{"compound": "RuSn2", "space_group": "I4/mcm", "method": "r²SCAN-L", "density of states within about 0.4 eV of the Fermi level [states/eV per atom]": 0.645}
{"compound": "FeCoGa(100) slab", "space_group": "I4mm", "system": "5.7 Å film", "method": "HSE12s", "calculated band gap [eV]": 0.00}
{"compound": "Ba2CdPoO6", "space_group": "Fm-3m", "system": "N_O center, 1 in 24", "method": "r²SCAN+rVV10", "substitution energy [eV]": 5.19}
{"compound": "V6RuCo", "space_group": "Pm-3", "system": "Cu_Co center, 1 in 4", "method": "MS-PBEl", "density of states within about 0.4 eV of the Fermi level [states/eV per atom]": 0.880}
{"compound": "Rh5Zn4Si", "space_group": "P4/mmm", "method": "SevenNet-0 (machine-learned potential)", "volume [Å³ per atom]": 13.7}
{"compound": "MgScNi(10-10) slab", "space_group": "P-62m", "system": "18.2 Å film", "method": "r2SCAN meta-GGA", "calculated band gap [eV]": 0.00}
{"compound": "Rh2Zn(001) slab", "space_group": "I4/mmm", "system": "16.4 Å film", "method": "r2SCAN meta-GGA", "surface energy [J/m²]": 2.76}
{"compound": "AgCd2AlO4", "space_group": "I-42m", "system": "(100) surface, 7.6 Å film", "method": "HSE06 hybrid DFT", "ionization energy [eV]": 7.43}
{"compound": "GaAl7Sb8", "space_group": "P3m1", "system": "In substituting for Al (site 3 of 7), 1 in 21", "method": "DFT-LDA", "remark": "doubtful: it includes the strain energy of another functional's geometry", "substitution energy [eV]": 0.24}
{"compound": "Ti5Sb3", "space_group": "I4/mcm", "method": "MS-B86bl", "remark": "doubtful: it includes the strain energy of another functional's geometry", "formation energy [eV per atom]": -0.52}
{"compound": "Sn2OF5", "space_group": "C2/m", "system": "Br_O center, 1 in 4", "method": "DFT-LDA", "remark": "doubtful: it includes the strain energy of another functional's geometry", "substitution energy [eV]": 4.39}
{"compound": "Pd3Cu3Au2", "space_group": "Cmmm", "method": "HSE06 hybrid DFT", "calculated band gap [eV]": 0.00}
{"compound": "Mg3HfTi2N6(010) slab", "space_group": "C2/m", "system": "13.8 Å film", "method": "r2SCAN meta-GGA", "ionization energy [eV]": 4.53}
{"compound": "SrPtPoO6", "space_group": "P312", "method": "r2SCAN meta-GGA", "electron effective mass [electron masses]": 1.03}
{"compound": "Cd3Zn2S3Se2(100) slab", "space_group": "Imm2", "system": "6.0 Å film", "method": "HSE06 hybrid DFT", "calculated smallest direct gap [eV]": 2.387}
{"compound": "CaGe2P2", "space_group": "R-3m", "system": "neutral Ge interstitial, 35-atom cell", "method": "r²SCAN+SOC", "density of states within about 0.4 eV of the Fermi level [states/eV per atom]": 0.184}
{"compound": "NbVS5", "space_group": "P21/m", "system": "sheet, 2 layers", "method": "vdW-DF2", "density of states within about 0.2 eV of the Fermi level [states/eV per atom]": 0.393}
{"compound": "barium metavanadate", "space_group": "C2/m", "system": "v_V⁰ center, 27-atom cell", "method": "DD-r²SCANH", "remark": "doubtful", "calculated widest gap near the Fermi level [eV]": 2.262}
{"compound": "NaAgGa2Te4", "space_group": "I-4", "method": "GGA-PBEsol", "bulk modulus [GPa]": 37}
{"compound": "θ-aluminum oxide", "space_group": "C2/m", "system": "H_O center (site 1 of 3), 4.17% H", "method": "HSE06 hybrid DFT", "lattice constant a [Å]": 11.81, "lattice constant b [Å]": 2.904, "lattice constant c [Å]": 5.672, "mean distance from the doped site to its 3 nearest neighbours [Å]": 1.901, "change in volume per atom [%]": 0.817}
{"compound": "ordered In0.2Ga0.8N", "space_group": "Imm2", "system": "V_Ga⁰ center (site 2 of 2), 30-atom cell", "method": "HSE06 hybrid DFT", "remark": "doubtful", "calculated widest gap near the Fermi level [eV]": 0.884, "experiment": "In0.2Ga0.8N (alloy, P63mc): band gap = 2.66 eV (film, 45 nm, band-edge photoluminescence peak)"}
{"compound": "α-SrSiO3", "space_group": "C2/c", "system": "Ag substituting for Sr (site 2 of 2), 1 in 6", "method": "r2SCAN meta-GGA", "net spin moment of the cell [μB]": 1, "largest spin moment on one atom [μB]": 0.488}
{"compound": "ScNiPt3Au", "space_group": "R3m", "method": "MACE-MPA-0 (machine-learned potential)", "formation energy [eV per atom]": -0.58}
{"compound": "Sc4ZrRh", "space_group": "C2/m", "system": "(110) surface, 9.4 Å film", "method": "BEEF-vdW", "work function [eV]": 3.18}